Computed values

With HSE06 hybrid DFT, we obtain for Pb2ZnO2Cl2 in C2/m a calculated minimum direct band gap of 3.666 eV.
Calculations on β-InSe (at 0.5 GPa) with r²SCAN+D3(BJ) yield a calculated minimum direct band gap of 0.869 eV. Measurements on InSe (P63/mmc) at ambient pressure find a band gap of 1.27 eV (300 K, optical absorption).
With DD-RSH-CAM, we obtain for RbCdInI4Br2 in C2 a calculated minimum direct band gap of 4.138 eV.
With HSE06+D3, we obtain for C3H12GaN in R3m (at 2 GPa) a calculated minimum direct band gap of 6.997 eV.
With DD-RSH-CAM, we obtain for Li4HfS4 in I-42m a calculated minimum direct band gap of 5.488 eV.
With HSE06+D3, we obtain for C10Cl8 in P21/c a calculated minimum direct band gap of 3.080 eV.
Calculations on H3S2 in P1 with HSE06+D3(BJ) yield a calculated minimum direct band gap of 5.154 eV.
Calculations on BaSe2S in P-421m with M06-SX yield a calculated minimum direct band gap of 2.415 eV.
Calculations on PF3 in Ama2 with GW (G₀W₀@HSE06) yield a calculated minimum direct band gap of 10.88 eV and a median of the optical transition energies of 17.77 eV.
Calculations on C14H12N2S4 in P-1 (at 2 GPa) with DFT-LDA yield a calculated minimum direct band gap of 0.621 eV.
With GW (G₀W₀@PBE), we obtain for ScGa2AlN4 in Pm (+6.75% shear strain between [100] and [010]) a calculated minimum direct band gap of 3.692 eV.
Calculations on Zn2OCl2 in Fddd (+1.5% strain along the [001] axis, no transverse cell relaxation) with HSE06 hybrid DFT yield a calculated minimum direct band gap of 3.894 eV, a strain energy of 1.396 meV/atom and a tension-positive uniaxial stress of 1.976 GPa.
Calculations on ordered Hg0.5Zn0.5Te in P63mc with WC (remark: doubtful: the gap is so narrow that the bands may be crossed or inverted) yield a calculated minimum direct band gap of 0.029 eV.
Calculations on tetragonal AgGaS2 with GGA-PBEsol (remark: doubtful: two programs disagree under PBEsol) yield a calculated minimum direct band gap of 0.954 eV. Measurements on AgGaS2 (I-42d) find a band gap of 2.7 eV (77 K, photoluminescence excitation).
Calculations on Y3GaO6 in Cmc21 with DD-r²SCANH yield a calculated minimum direct band gap of 6.605 eV. When it is measured, the band gap is 5.49 eV (powder, UV-visible absorption).
With DD-r²SCANH, we obtain for NaSc2AsO6 in R3 a calculated minimum direct band gap of 6.409 eV.
Calculations on Li2TiBr6 in P-31m with HSE06+D3 yield a calculated minimum direct band gap of 2.809 eV.
With HSE06 hybrid DFT, we obtain for GeBi2Te4 in R-3m a calculated minimum direct band gap of 1.043 eV. Experiment gives it a band gap of 0.23 eV.
Calculations on MgAl2O4 spinel (uniaxially strained by -1.5% along [111]) with DSH yield a calculated minimum direct band gap of 9.041 eV and a median of the optical transition energies of 16.96 eV.
Calculations on Sr2ZrSnO6 in C2/m (on the lattice of Sr2ZrTiO6) with DSH yield a calculated minimum direct band gap of 7.688 eV.
Calculations on C18H12N2O2 in C2 (at 4 GPa) with GLLB-SC yield a calculated minimum direct band gap of 3.847 eV.
With B1WC, we obtain for ordered Cd0.4Hg0.4Zn0.2Se in I-4m2 a calculated minimum direct band gap of 0.656 eV.
Calculations on TlC4O2F2 in P-1 (uniaxially strained by -1.5% along [010]) with r2SCAN meta-GGA yield a calculated minimum direct band gap of 3.264 eV.
With RS-DDH+SOC, we obtain for Kr in R-3m (at 8 GPa) a calculated minimum direct band gap of 10.82 eV. Experimentally, Kr (Fm-3m) at ambient pressure has a band gap of 11.6 eV (exciton series limit in absorption and reflection).
Calculations on C13H17F2N5O2Pt in P-1 with r²SCAN+D3(BJ) yield a calculated minimum direct band gap of 1.587 eV.
With PBE0@PBE, we obtain for PbSb2O6 in P-31m a calculated minimum direct band gap of 4.407 eV.
With DD-PBE0, we obtain for MgAl2HfO6 in R3 a calculated minimum direct band gap of 7.925 eV.
With HSE06 hybrid DFT, we obtain for SrCd2H6 in C2/m a calculated minimum direct band gap of 2.886 eV.
Calculations on ordered ZnSiAs1.5P0.5 in C2 with vdW-DF-cx yield a calculated minimum direct band gap of 1.223 eV.
With GW (G₀W₀@r²SCAN), we obtain for BeSe in P63/mmc (at 8 GPa) a calculated minimum direct band gap of 3.575 eV. Measurements on BeSe (zincblende, F-43m) at ambient pressure find a smallest direct gap of 5.5 eV (direct gap at zone centre).
Calculations on CaLa2SiO6 in R-3 with DD-r²SCANH yield a calculated minimum direct band gap of 7.239 eV.
With HSE06 hybrid DFT, we obtain for PbSnS2 in Amm2 a calculated minimum direct band gap of 1.327 eV.